DFT results

Nb3VSe6 (P6322)
functional: PET-OMat-S (machine-learned potential)
volume: 20.4 Å³ per atom

Ni2GeSi (Pmc21), -1.5% (001) biaxial strain
functional: DFT-PBEsol
volume: 12.3 Å³ per atom

InGa2As3 (Imm2), +3% uniaxial strain along [001]
functional: DFT-PBE
volume: 25.9 Å³ per atom

W2S3Se (P-6m2), P-6m2 ordering, 15% unlike pairs
functional: GFN1-xTB (tight binding)
remark: doubtful: it relaxed to a cell whose proportions differ from the given one's by over 8%
volume: 17.4 Å³ per atom

Sb2Te3 (R-3m)
functional: r2SCAN+rVV10
volume: 33.0 Å³ per atom
experiment: volume = 31.24 Å³/atom (diffraction)

ScGe2TaO6 (Fm-3m)
functional: DFT-r2SCAN
volume: 12.9 Å³ per atom

Ge2BiSbSe5 (R3m)
functional: rev-vdW-DF2
volume: 26.2 Å³ per atom

InCrO3 (R3c), +2% (11-20) biaxial strain
functional: DFT-PBE
volume: 11.5 Å³ per atom

tetragonal SrHfO3 (I4/mcm)
functional: DFT-r2SCAN
volume: 13.6 Å³ per atom

SiSn (P63mc)
functional: GFN1-xTB (tight binding)
volume: 27.5 Å³ per atom

B2 ScAl (Pm-3m), +2.4% (001) biaxial strain
functional: DFT (LDA)
volume: 18.4 Å³ per atom

TaNb7N8 (Fmm2)
functional: PET-OMat-S (machine-learned potential)
volume: 11.1 Å³ per atom

Hf2ZrSiO8 (P2)
functional: DFT-PBE
volume: 12.8 Å³ per atom

NbTa3Si4 (Pmmm), at 20 GPa
functional: PET-OMAD-S (machine-learned potential)
volume: 14.0 Å³ per atom

ReMoN2O2 (Pc)
functional: DFT-PBE
volume: 10.2 Å³ per atom

TaTiRu2Co2 (Imm2), -4.5% (010) biaxial strain
functional: DFT-PBEsol
volume: 12.9 Å³ per atom

Sr2HfZrO6 (Pmna)
functional: DFT-PBE
volume: 14.0 Å³ per atom

Ba2SbTaO6 (Fm-3m)
functional: MACE-MPA-0 (machine-learned potential)
volume: 15.9 Å³ per atom

GeSi7 (P-4m2)
functional: GFN1-xTB (tight binding)
volume: 22.3 Å³ per atom

trigonal Te (P3221), [1-100] axis strained uniaxially by +1%
functional: PBE+D3(BJ)
volume: 32.2 Å³ per atom
experiment: unstrained Te (P3121): volume = 33.99 Å³/atom (diffraction)

K2CuSbI6 (Fm-3m)
functional: DFT-PBEsol
volume: 37.8 Å³ per atom

Ga2AlPAs2 (P3m1), -1.5% (11-20) biaxial strain
functional: GFN1-xTB (tight binding)
volume: 22.4 Å³ per atom

hcp Ti, -0.8% (0001) biaxial strain
functional: DFT-PBE
volume: 17.2 Å³ per atom
experiment: unstrained Ti (P63/mmc): volume = 17.64 Å³/atom (diffraction)

MgZnO2 (C2)
functional: MACE-MPA-0 (machine-learned potential)
volume: 12.3 Å³ per atom

ZnCdSn2O6 (Cm)
functional: DFT-PBE
volume: 14.2 Å³ per atom

DyNiGe3 (Cmmm)
functional: DFT-PBE
volume: 18.2 Å³ per atom

Zr5CN4 (C2/m), +1% (100) biaxial strain
functional: DFT-PBEsol
volume: 12.2 Å³ per atom

rock-salt PbSe (Fm-3m), at 1 gigapascals
functional: GFN1-xTB (tight binding)
volume: 25.7 Å³ per atom
experiment: PbSe (Fm-3m) at ambient pressure: volume = 28.67 Å³/atom (298 K, diffraction)

27R-SiC, [1-100] axis strained uniaxially by -1%
functional: MACE-MPA-0 (machine-learned potential)
volume: 10.5 Å³ per atom
experiment: unstrained SiC (27-layer polytype, R3m): volume = 10.34 Å³/atom (diffraction)

rock-salt HfC (Fm-3m), -1.5% biaxial strain in the (110) plane
functional: MACE-MPA-0 (machine-learned potential)
volume: 12.3 Å³ per atom

HgZn3S2Se2 (Cm)
functional: MACE-MPA-0 (machine-learned potential)
volume: 23.5 Å³ per atom

MgZnAl4O8 (F-43m), at 10 GPa
functional: DFT-PBE
volume: 9.3 Å³ per atom